Cs4I3Cl [Pmmm]
functional: r2SCAN+rVV10
formation energy: -1.91 eV/atom

MgTaFe4 [F-43m]
functional: r2SCAN
V/N: 13.3 Å³ per atom

Ti6Mg3C2N7 [I41/a, no. 88]
functional: r2SCAN
G: 183 GPa
Young's modulus E: 433 GPa

MoInF4 [I41md, no. 109]
functional: a study of an altermagnet's splitting in HSE06 (with r2SCAN+U's k-mesh correction)
mean AM spin splitting at the HSE06 level: 0.089 eV

RuLi4O5 [I4/m, no. 87]
functional: r2SCAN
formation energy: -1.73 eV/atom

Mg2Cu2ZnSi [C2/m]
functional: r2SCAN
V/N: 14.5 Å³ per atom

Zn(OH)2 [Cm]
functional: r2SCAN+rVV10
formation energy: -1.24 eV/atom
observed: Zn(OH)2 (amorphous): formation enthalpy = -153.5 kcal/mol (291 K)

Ti3Ni [Pm-3n]
functional: PBE
formation energy: -0.20 eV/atom

Mn11SiO24 [Pmmm, no. 47]
functional: r2SCAN+U
net magnetization: 0.08 Bohr magnetons per atom

AgI7Br2 [C2]
functional: r2SCAN+rVV10
V/N: 36.6 Å³ per atom

VNbBr2Cl4 [C2, no. 5]
functional: r2SCAN+U+rVV10
formation energy: -1.38 eV/atom

Pd2AgCd [I4/mmm]
functional: r2SCAN
formation energy: -0.30 eV/atom

EuCaO2 [R-3m, no. 166]
functional: r2SCAN+rVV10
formation energy: -3.16 eV/atom

CoLi3H6 [R-3, no. 148], no spin
functional: r2SCAN
theoretical band gap: 2.44 eV

OsNiHf2 [Fm-3m, no. 225]
functional: r2SCAN
mass per unit volume: 15.16 g/cm^3
ΔE vs. competing phases: 63 meV atom⁻¹
cohesive energy per atom: 6.95 eV/atom
density of states at the Fermi energy: 0.65 per eV per atom

cubic antiperovskite BiSr3N
functional: r2SCAN
mass per unit volume: 5.66 g/cm^3
ΔE vs. competing phases: -173 meV atom⁻¹
cohesive energy per atom: 3.56 eV/atom

ZrHf2O6 [P42/nmc, no. 137]
functional: HSE06
theoretical direct band gap: 6.04 eV

silver monoxide [P63/mmc, no. 194]
functional: PBE
net magnetization: 0.00 Bohr magnetons per atom

SnMg4CaSb2 [R-3m, no. 166]
functional: HSE06
theoretical direct band gap: 1.61 eV

platinum(IV) oxide [R-3m, no. 166], compare: structure
functional: PBE against the same structure
GGA-PBE energy difference, this structure minus the lower one in the trial report: 1 meV atom⁻¹

MnCsF5 [Pnma, no. 62]
functional: r2SCAN+U
formation energy: -2.80 eV/atom

Sn2Mn4La [Cmmm, no. 65]
functional: r2SCAN
mass per unit volume: 6.59 g/cm^3
ΔE vs. competing phases: 22 meV atom⁻¹
cohesive energy per atom: 3.65 eV/atom
density of states at the Fermi energy: 0.53 per eV per atom

LiSr2CoN2 [P42/mnm]
functional: r2SCAN
theoretical direct band gap: 0.63 eV

caesium tribromide [I4/mcm, no. 140]
functional: r2SCAN+rVV10
formation energy: -1.08 eV/atom
observed: CsBr3 (Pnma): formation enthalpy = -432.6 kJ/mol (298.15 K, National Bureau of Standards evaluation of measurements)

NaReO3 [Fd-3m]
functional: r2SCAN
net magnetization: 0.40 Bohr magnetons per atom

Cs3SbS2F4 [Pc, no. 7]
functional: r2SCAN+rVV10
formation energy: -2.19 eV/atom

NiLa2NaO6 [R-3, no. 148]
functional: r2SCAN+U
V/N: 12.2 Å³ per atom

AuPr2Sb4 [P-4m2, no. 115]
functional: PBEsol
formation energy: -0.79 eV/atom

NbScEu2O6 [C2/m, no. 12]
functional: r2SCAN
maximum local magnetic moment: 6.63 μB
Js: 0.00 T
energy of the lowest non-ferromagnetic order relative to the ferromagnetic state: -1 meV per magnetic atom

Na4MnH6 [Im-3m]
functional: r2SCAN
net magnetization: 0.00 Bohr magnetons per atom

NaMoO2 [R-3m]
functional: r2SCAN+U
energy lowering from the trial's own spin structure to the most stable one found, whether collinear or non-collinear: 0.0 meV per magnetic atom
energy lowering due to spin noncollinearity with the structure frozen: 16.4 meV per magnetic atom
energy lowering from the most stable collinear to a non-collinear spin structure: 0.0 meV per magnetic atom
noncoplanar stabilization energy relative to the most stable coplanar or collinear spin configuration: 0.0 meV per magnetic atom
energy of the FM state above the lowest magnetic order (collinear or noncollinear): 121 meV per magnetic atom
net magnetization after relaxing the spin orientations: 0.00 T

2H-cadmium(II) iodide [P-3m1, no. 164]
functional: r2SCAN+rVV10
theoretical band gap: 2.75 eV
observed: band gap = 3.48 eV (an indirect gap, at 77 K, by optical absorption, on a single crystal)